Calculations on PrNi<sub>4</sub>In (F-43m, cubic) with r²SCAN yield an average volume per atom of 14.9 Å³/atom.

With r²SCAN, we obtain for Hf<sub>2</sub>ZrBe<sub>4</sub>H (Imm2, orthorhombic) an average volume per atom of 13.0 Å³/atom.

In experiments on BiB3O6 (C2), the volume is 11.13 Å³/atom (diffraction). Calculations on BIBO (BiB<sub>3</sub>O<sub>6</sub>) with r²SCAN yield an average volume per atom of 11.4 Å³/atom.

Calculations on Th<sub>3</sub>Rh (Cmcm, orthorhombic) with r²SCAN yield an average volume per atom of 28.0 Å³/atom.